{"compound": "Sc2S3", "space_group": "R-3", "system": "compare: structure", "method": "RPBE", "volume in RPBE [Å³ per atom]": 22.69, "formation energy in RPBE [eV per atom]": -1.840, "lab value": "Sc2S3 (Fddd): formation enthalpy -1171.5 kJ/mol (298 K)"}
{"compound": "Ba₃NiPd₅", "space_group": "P3̄m1, trigonal", "system": "compare: mixture", "method": "RPBE", "volume in RPBE [Å³ per atom]": 22.30, "formation energy in RPBE [eV per atom]": -0.462}
{"compound": "HPC-Bi₂O₃", "system": "compare: structure", "method": "RPBE", "volume in RPBE [Å³ per atom]": 16.67, "formation energy in RPBE [eV per atom]": -0.982, "lab value": "Bi2O3 (P-421c): volume 16.88 Å³/atom (diffraction); Bi2O3 (P21/c): formation enthalpy -573.9 kJ/mol"}
{"compound": "Co₈Pd", "space_group": "I4/mmm, tetragonal", "system": "compare: mixture", "method": "RPBE", "volume in RPBE [Å³ per atom]": 11.80, "formation energy in RPBE [eV per atom]": 0.035, "largest moment on an atom in RPBE [μB]": 1.84}
{"compound": "chalcopyrite BeCN₂", "system": "compare: structure", "method": "RPBE", "volume in RPBE [Å³ per atom]": 6.30, "formation energy in RPBE [eV per atom]": -0.176}
{"compound": "majindeite (Mg₂Mo₃O₈)", "system": "compare: elements", "method": "RPBE", "volume in RPBE [Å³ per atom]": 11.52, "formation energy in RPBE [eV per atom]": -2.058, "lab value": "volume 10.93 Å³/atom (293 K, diffraction)"}
{"compound": "Bi2SnO6", "space_group": "P312", "system": "compare: mixture", "method": "RPBE", "volume in RPBE [Å³ per atom]": 15.29, "formation energy in RPBE [eV per atom]": -1.028}
{"compound": "Ca₂Si₃S", "space_group": "R3̄m, rhombohedral", "system": "compare: mixture", "method": "RPBE", "volume in RPBE [Å³ per atom]": 23.07, "formation energy in RPBE [eV per atom]": -0.844}
{"compound": "CeCoB₄", "space_group": "Pbam, orthorhombic", "system": "compare: structure", "method": "RPBE", "volume in RPBE [Å³ per atom]": 10.09, "formation energy in RPBE [eV per atom]": -0.527, "largest moment on an atom in RPBE [μB]": 0.00}
{"compound": "BeCrO₃", "space_group": "Pmn2₁, orthorhombic", "system": "compare: mixture", "method": "RPBE", "volume in RPBE [Å³ per atom]": 8.85, "formation energy in RPBE [eV per atom]": -2.041, "largest moment on an atom in RPBE [μB]": 1.79}
{"compound": "Pa₂GeS", "space_group": "R3̄m, rhombohedral", "system": "compare: elements", "method": "RPBE", "volume in RPBE [Å³ per atom]": 23.29, "formation energy in RPBE [eV per atom]": -1.015}
{"compound": "Rh(NO2)3", "space_group": "R3", "system": "compare: elements", "method": "RPBE", "volume in RPBE [Å³ per atom]": 12.84, "formation energy in RPBE [eV per atom]": -0.197}
{"compound": "YPt", "space_group": "Cmcm, orthorhombic", "system": "compare: structure", "method": "RPBE", "volume in RPBE [Å³ per atom]": 22.99, "formation energy in RPBE [eV per atom]": -1.248, "lab value": "YPt (Pnma): formation enthalpy -208 kJ/mol (powder, direct synthesis calorimetry at 1473 K)"}
{"compound": "BeAl₂O₄", "space_group": "Fd3̄m, cubic", "system": "compare: structure", "method": "RPBE", "volume in RPBE [Å³ per atom]": 8.56, "formation energy in RPBE [eV per atom]": -2.687, "lab value": "BeAl2O4 (Pnma): volume 8.14 Å³/atom (diffraction), formation enthalpy -3.407 eV/atom (298 K, Kubaschewski's thermochemical tables)"}
{"compound": "Ba2NiThO6", "space_group": "Fm-3m", "system": "compare: mixture", "method": "RPBE", "volume in RPBE [Å³ per atom]": 15.13, "formation energy in RPBE [eV per atom]": -2.270}
{"compound": "LuReN₃", "space_group": "Pnma, orthorhombic", "system": "compare: mixture", "method": "RPBE", "volume in RPBE [Å³ per atom]": 11.56, "formation energy in RPBE [eV per atom]": -0.470}
{"compound": "ThNi₂Ir₃", "space_group": "P6/mmm, hexagonal", "system": "compare: mixture", "method": "RPBE", "volume in RPBE [Å³ per atom]": 16.60, "formation energy in RPBE [eV per atom]": -0.549}